First-principles data

tetragonal intermetallic MgLaPd$_2$Al (I$\bar{4}$m2, no. 119) by MS2 -> volume 20.3 Å³/atom
Y6P3TeS2 (C2/m), +1.12% shear strain between [100] and [010] by HSE06 -> density of states within about 0.4 eV of the Fermi level 0.288 states/eV per atom, energy relative to the unstrained cell 0.543 meV/atom, shear stress 0.669 GPa
indium antimonide-IV (Cmcm, no. 63), +1.2% uniaxial strain along [100] by PBEsol (remark: without LO-TO splitting) -> top optical phonon 134 cm-1; vs lab value: unstrained InSb (F-43m): highest zone-centre phonon 184.8 cm⁻¹
hexagonal Ti$_4$AlSiN$_2$ (P$\bar{6}$m2, no. 187) by PBEsol (remark: without LO-TO splitting) -> top optical phonon 613 cm-1
orthorhombic Cd$_3$SeTe$_2$ (Pmm2, no. 25) by r²SCAN -> lowest optical phonon at the zone centre (negative if imaginary) 26.34 cm⁻¹, mean lattice thermal conductivity at 300 K 3.907 W/(m K), mean lattice thermal conductivity at 300 K with a single isotope of each element 3.944 W/(m K)
BeHgSn2As4 (I-42m) by r²SCAN -> volume 25.0 Å³/atom
rhombohedral GdNiO$_3$ (gadolinium nickelate) (R$\bar{3}$c, no. 167) by HSE06 -> net moment 1.60 μB/atom; vs lab value: GdNiO3 (Pnma): saturation moment per atom 1.5 μB (powder, in a saturating field, 2 K, magnetization to 14 T)
monoclinic AlB$_3$PNAs$_2$ (Cm, no. 8) by GFN1-xTB (tight binding) -> transverse speed of sound in a polycrystal 4.356 km/s, elastic Debye temperature 618.8 K
Hg2Cd2S3Se (P3m1) by TASK -> mean electron mass 0.12 m_e
orthorhombic TlGa$_3$O$_4$Cl$_4$ (Fmm2, no. 42) by HSE06+D3(BJ) -> mean electron mass 0.36 m_e
monoclinic strontium scandium oxide (Sr$_2$Sc$_2$O$_5$) (C2/m, no. 12) by r²SCAN -> mean electron mass 0.91 m_e
orthorhombic palladium platinum selenide (PdPtSe$_2$) (Pmmm, no. 47) by r²SCAN -> density 8.755 g/cm³, mean distance to the nearest neighbour 2.441 Å, lattice constant a 3.668 Å, lattice constant b 3.672 Å, lattice constant c 6.470 Å, mean distance from the Se site to its 4 nearest neighbours 2.446 Å
monoclinic CoC$_2$N$_2$S$_2$ (C2/m, no. 12), at 1 GPa by LDA (remark: doubtful) -> volume 13.2 Å³/atom; vs lab value: CoC2N2S2 (C2/m) at ambient pressure: volume 16.72 Å³/atom (300 K, diffraction)
trigonal lithium hexafluorozirconate by HSE06+BSE -> binding energy of the lowest direct exciton 3.248 eV, energy of the lowest bright exciton 6.438 eV, refractive index at 589 nm with excitons 1.597
rhombohedral calcium cadmium zinc selenide (Ca$_2$CdZnSe$_4$) (R3m, no. 160) by r²SCAN -> energy of formation -1.33 eV/atom
rhombohedral iron gold fluoride (FeAuF$_6$) (R$\bar{3}$, no. 148), +0.8% biaxial strain in the (10-10) plane by N12-SX -> net moment 0.38 μB/atom
tetragonal magnesium zinc tungsten nitride (MgZn$_2$WN$_4$) (I$\bar{4}$2m, no. 121) by PBEsol -> shear modulus (Hill average) 63.15 GPa, Young's modulus (Hill average) 166.1 GPa, elastic constant C11 214.9 GPa, elastic constant C12 119.4 GPa, elastic constant C13 122.1 GPa
trigonal strontium silver magnesium phosphide (Sr$_3$Ag$_2$Mg$_2$P$_4$) (P$\bar{3}$m1, no. 164), +2% biaxial strain in the (10-10) plane by CAM-B3LYP -> calculated smallest direct gap 3.557 eV, energy relative to the unstrained cell 6.372 meV/atom, mean in-plane stress, positive in tension 2.311 GPa
rhombohedral zirconium molybdenum carbide (Zr$_2$Mo$_2$C$_3$) (R$\bar{3}$m, no. 166) by PBEsol -> density of states within about 0.2 eV of the Fermi level 0.379 states/eV per atom, shear modulus (Hill average) 129.0 GPa, Young's modulus (Hill average) 331.8 GPa, elastic constant C11 452.8 GPa, elastic constant C12 112.8 GPa, elastic constant C13 192.9 GPa
Ag4Pt2GaGe (P-6m2) by PBEsol -> energy of formation -0.14 eV/atom
rhombohedral In$_4$AlAs$_4$Sb (R3m, no. 160) by HSE06 -> calculated band gap 0.49 eV
tetragonal intermetallic Zr$_8$CuAgGa$_2$ (P422, no. 89) by HSE06 -> volume 20.3 Å³/atom
rhombohedral ScAl$_2$CNO (R$\bar{3}$m, no. 166), +1.5% uniaxial strain along [11-20] by r²SCAN -> mean transverse strain -0.350 %
MoRhAl (I4mm) by r²SCAN -> volume 14.2 Å³/atom